r²SCAN predicts that cubic ordered NaBr0.25Cl0.75 (space group Pm-3m) has a mixing enthalpy with respect to Fm-3m NaBr and Fm-3m NaCl of 10.37 meV/atom.
GGA-PBEsol gives tetragonal ordered In0.5Al0.5P (space group I-42d) (under biaxial strain of +1.5% in the (001) plane) a calculated E_g^dir of 1.393 eV. When In0.5Al0.5P (zincblende random alloy, F-43m) is measured, the smallest direct gap is 2.6 eV (film, low-temperature optical absorption).
vdW-DF3-opt1 gives hexagonal Mg3PdGa2Al3 (space group P-62m) a mean density of states in a window of roughly ±0.2 eV centred on E_F of 0.342 states/eV per atom.
r²SCAN gives Ga2AlSb2As (space group Imm2) a ΔE_f of -0.32 eV atom⁻¹.
r²SCAN predicts that trigonal NaCaLaBr6 (space group P3) (under biaxial strain of -0.75% in the (11-20) plane) has a calculated E_g^dir of 3.676 eV.
r2SCANh predicts that chalcopyrite AgInSe2 (space group I-42d) (+1.5% biaxial strain in the (110) plane) has a volume of 28.4 Å3/atom. Measurements on unstrained AgInSe2 (I-42d) find a volume of 27.27 Å³/atom (diffraction).
GGA-PBEsol predicts that trigonal HfTiInN (space group P-3m1) has a ΔE_f of -1.16 eV atom⁻¹.
DFT-LDA gives Ge3Pb2C3 (space group Fmm2) (remark: without LO-TO splitting) a maximum zone-center phonon frequency (no LO-TO splitting) of 627 cm⁻¹.
r²SCAN predicts that triclinic In4AlGaP4Sb2 (space group P1) has a lowest optical-branch frequency at the BZ center (negative for an imaginary mode) of 48.48 cm⁻¹.
HSE gives tetragonal ordered ZnSe0.2Te0.8 (space group I-4m2) a calculated E_g^dir of 2.090 eV.
GGA-PBEsol gives Rh2CoSb (space group I4/mmm) a volume of 14.2 Å3/atom.
r2SCAN+rVV10 gives rhombohedral NiGeO3 (space group R-3) a CBM effective mass of 1.64 m_e.
r²SCAN gives orthorhombic Rh3PtAl4 (space group Pmmm) (at 6 GPa) (remark: without LO-TO splitting) a maximum zone-center phonon frequency (no LO-TO splitting) of 353 cm⁻¹.
HSE predicts that Rb2SrCd2O4 (space group C2/m) has a calculated E_g^dir of 2.680 eV.
DFT-LDA predicts that Cu2CdSiSTe3 (space group Cm) has a volume of 24.3 Å3/atom.
GGA-PBEsol predicts that Li2YBiTe4 (space group P2/m) (remark: doubtful) has a CBM effective mass of 0.26 m_e.
r²SCAN gives delafossite AgAlO2 (space group R-3m) (+2.4% biaxial strain in the (10-10) plane, other dimensions held) a static dielectric constant κ of 10.4.
HSE predicts that NiCuAl2 (space group R3m) has a lowest optical-branch frequency at the BZ center (negative for an imaginary mode) of 104.7 cm⁻¹.
HSE predicts that SrLaNaSSe2 (space group Cmcm) has a volume of 27.6 Å3/atom.
PET-OMAD-S (machine-learned potential) gives orthorhombic B5N3PAs (space group Imm2) a volume of 8.2 Å3/atom.
HSE gives tetragonal HfPt2Au (space group I4/mmm) (under biaxial strain of +0.5% in the (001) plane) a lowest optical-branch frequency at the BZ center (negative for an imaginary mode) of 110.3 cm⁻¹.
GGA-PBEsol gives hexagonal BaCdOPo (space group P6_3mc) (biaxially strained by +2.25% in the (10-10) plane, cell otherwise fixed) (remark: without LO-TO splitting) a maximum zone-center phonon frequency (no LO-TO splitting) of 470 cm⁻¹.
HSE06+D3(BJ) predicts that trigonal Ti2TaS5Se (space group P3m1) has a volume of 18.2 Å3/atom.
PET-MAD-S 1.6 (machine-learned potential) gives monoclinic Ta2WCN2 (space group Cm) a ΔE_f of -0.85 eV atom⁻¹.
PET-MAD-S 1.6 (machine-learned potential) predicts that La2Sc2Sn2N (space group I4/mmm) has a lowest optical-branch frequency at the BZ center (negative for an imaginary mode) of 68.28 cm⁻¹.
SOGGA predicts that orthorhombic ordered Ba0.5Sr0.5AgGa3 (space group Amm2) has a volume of 21.2 Å3/atom.
RPA@r2SCAN gives tetragonal Ta4Rh3Au (space group I4/mmm) a ΔE_f of -0.36 eV atom⁻¹.
optB88-vdW gives hexagonal BaMg3S4 (space group P6_3/mmc) a volume of 21.4 Å3/atom.
GGA-PBEsol gives ZrAuGa (space group F-43m) a calculated E_g^dir of 0.605 eV.
GGA-PBEsol gives triclinic RbHgBiBr5Cl (space group P1) a mean electronic dielectric constant ε_∞ of 3.762 and a directionally averaged long-wavelength refractive index of 1.940.
r²SCAN gives tetragonal Ga2SiTe (space group I-42d) (uniaxially strained by +1% along [001]) a lowest optical-branch frequency at the BZ center (negative for an imaginary mode) of 65.38 cm⁻¹, a mean electronic dielectric constant ε_∞ of 12.33 and a directionally averaged long-wavelength refractive index of 3.511.
PET-OMat-S (machine-learned potential) gives orthorhombic HfTa2CN2 (space group Immm) (remark: without LO-TO splitting) a maximum zone-center phonon frequency (no LO-TO splitting) of 711 cm⁻¹.